{"formula": "Fe4WV3Zr4", "sg": "Amm2, no. 38", "xc": "r2SCAN", "volume per atom [Å3/atom]": 16.1}
{"formula": "Mo2NbTa2", "sg": "C2/m, no. 12", "xc": "r2SCAN", "volume per atom [Å3/atom]": 17.0}
{"formula": "Sn2Ti3ScN2", "sg": "P3m1, no. 156", "xc": "r2SCAN", "volume per atom [Å3/atom]": 15.0}
{"formula": "RhMnGe", "sg": "P-62m, no. 189", "xc": "r2SCAN", "volume per atom [Å3/atom]": 14.8, "lab value": "RhMnGe (Ima2): volume 14.71 Å³/atom (diffraction)"}